crystal; symmetry; case; method; remark; result; measured
ordered Cd0.25Hg0.25Zn0.5S; Cm; 6 GPa; PBEsol; -; frequency of the lowest Γ-point optical mode (negative values denote imaginary frequencies) 12.51 cm-1; -
ordered Cd0.25Hg0.75Te0.25S0.25Se0.5; Amm2; -; r2SCAN; -; frequency of the lowest Γ-point optical mode (negative values denote imaginary frequencies) 16.45 cm-1; -
H; P6_3/mmc; -; r²SCAN+D3(BJ); doubtful: two programs disagree under rVV10; frequency of the lowest Γ-point optical mode (negative values denote imaginary frequencies) -131.8 cm-1; -
SrAg2GeS4; I222; -; PBEsol; -; frequency of the lowest Γ-point optical mode (negative values denote imaginary frequencies) 50.09 cm-1; -
V4Ni; C2/m; +3% biaxial strain in the (001) plane; PET-OMat-S (machine-learned potential); -; frequency of the lowest Γ-point optical mode (negative values denote imaginary frequencies) 122.9 cm-1; -
TiMo3S6Te2; P3m1; (0001) biaxial strain, ε = -1.5%; rVV10; -; frequency of the lowest Γ-point optical mode (negative values denote imaginary frequencies) 16.37 cm-1; -
3R-TaS2; R3m; -2% uniaxial strain along [0001]; HSE06+D3(BJ); -; frequency of the lowest Γ-point optical mode (negative values denote imaginary frequencies) 251.2 cm-1; -
AlGa3TiO8; Cm; 10 GPa; r2SCAN; -; "frequency of the lowest Γ-point optical mode (negative values denote imaginary frequencies) 78.65 cm-1; mean clamped-ion dielectric constant 3.920; directionally averaged long-wavelength refractive index 1.980"; -
Ga4AlPAs4; R3m; -0.75% biaxial strain in the (0001) plane; PBEsol; -; frequency of the lowest Γ-point optical mode (negative values denote imaginary frequencies) 44.75 cm-1; -
β-Lu2Si2O7; -; -; PBEsol; -; "frequency of the lowest Γ-point optical mode (negative values denote imaginary frequencies) 89.23 cm-1; average κ_L at 300 K 8.868 W/m-K; average κ_L at 300 K (isotopically pure) 8.878 W/m-K"; thermal conductivity 4.4 W/(m K) (295 K)
ScInW2N6; Pm; -3% biaxial strain in the (100) plane; SevenNet-0 (machine-learned potential); -; frequency of the lowest Γ-point optical mode (negative values denote imaginary frequencies) 44.51 cm-1; -
beta-NaFeO2-type ZnGeN2; -; +2% [100] uniaxial strain; r2SCAN; -; "frequency of the lowest Γ-point optical mode (negative values denote imaginary frequencies) 129.9 cm-1; mean clamped-ion dielectric constant 5.566; directionally averaged long-wavelength refractive index 2.359"; ZnGeN2 (Pna21): refractive index 2.34 (film, at 632.8 nm, in the basal plane, TM guided mode, assumed to be n_y)
CaZnGe; P4/nmm; -; PET-OMAD-S (machine-learned potential); -; frequency of the lowest Γ-point optical mode (negative values denote imaginary frequencies) 92.86 cm-1; -
LaAg5F8; I-4m2; -; HSE06; -; frequency of the lowest Γ-point optical mode (negative values denote imaginary frequencies) 10.93 cm-1; -
Ti3Sn; Cmcm; -; PET-OMat-S (machine-learned potential); -; frequency of the lowest Γ-point optical mode (negative values denote imaginary frequencies) 44.25 cm-1; -
Cu2ZnSiO4; I-4; -; r2SCAN; -; frequency of the lowest Γ-point optical mode (negative values denote imaginary frequencies) -107.3 cm-1; -
MnPd2Pt; P4/mmm; -; PBEsol; -; frequency of the lowest Γ-point optical mode (negative values denote imaginary frequencies) 132.8 cm-1; -
W3TiSe4Te4; Pmm2; -; r²SCAN+rVV10; -; frequency of the lowest Γ-point optical mode (negative values denote imaginary frequencies) 20.56 cm-1; -
AgHg2InS4; I-42m; -; LDA; -; frequency of the lowest Γ-point optical mode (negative values denote imaginary frequencies) 21.28 cm-1; -
Hg4SeTe3; Pm; on the lattice of Cd4SeTe3; PET-OMat-S (machine-learned potential); -; frequency of the lowest Γ-point optical mode (negative values denote imaginary frequencies) 15.88 cm-1; -
Mg4RhAg; P4/mmm; 4.5 GPa; HSE06; -; frequency of the lowest Γ-point optical mode (negative values denote imaginary frequencies) 76.19 cm-1; -
Eu2Ag6AlGa3; P-6m2; -; PBEsol; -; frequency of the lowest Γ-point optical mode (negative values denote imaginary frequencies) 44.15 cm-1; -
MnTa2O6; C2/m; keeping the MnV2O6 lattice; PBEsol; -; frequency of the lowest Γ-point optical mode (negative values denote imaginary frequencies) 84.28 cm-1; -
CdZn5S6; P-4m2; -; PBEsol; -; "frequency of the lowest Γ-point optical mode (negative values denote imaginary frequencies) 47.44 cm-1; average κ_L at 300 K 14.75 W/m-K; in-plane (⊥ c) lattice thermal conductivity at 300 K 16.60 W/m-K; κ_ph ∥ c at 300 K 11.04 W/m-K; average κ_L at 300 K (isotopically pure) 15.86 W/m-K"; -
KTl2InBr4; P2/m; (100) biaxial strain, ε = -0.8%; PBEsol; -; "frequency of the lowest Γ-point optical mode (negative values denote imaginary frequencies) 19.19 cm-1; mean clamped-ion dielectric constant 4.901; directionally averaged long-wavelength refractive index 2.214"; -
ordered In0.5Ga0.5P0.5Sb0.5; R3m; -; PET-MAD-S 1.6 (machine-learned potential); -; frequency of the lowest Γ-point optical mode (negative values denote imaginary frequencies) 34.17 cm-1; -
LaHfIr2; P4/mmm; -; PET-OMat-S (machine-learned potential); -; frequency of the lowest Γ-point optical mode (negative values denote imaginary frequencies) 65.52 cm-1; -
chalcopyrite CuBSe2; I-42d; -; HSE06; -; frequency of the lowest Γ-point optical mode (negative values denote imaginary frequencies) 74.60 cm-1; -
TaNi5; F-43m; ε = +2.4% along [111], all other strain components zero; EAM (force field); -; frequency of the lowest Γ-point optical mode (negative values denote imaginary frequencies) -33.71 cm-1; -
As4Se5; P2_1/m; 3 GPa; HSE06+D3(BJ); -; frequency of the lowest Γ-point optical mode (negative values denote imaginary frequencies) 27.40 cm-1; -
TlCoCl3; P6_3/mmc; under biaxial strain of -2.4% in the (10-10) plane, other dimensions fixed; PBEsol; -; frequency of the lowest Γ-point optical mode (negative values denote imaginary frequencies) -146.5 cm-1; -
hcp Ir; -; -; PBEsol; -; frequency of the lowest Γ-point optical mode (negative values denote imaginary frequencies) 127.4 cm-1; -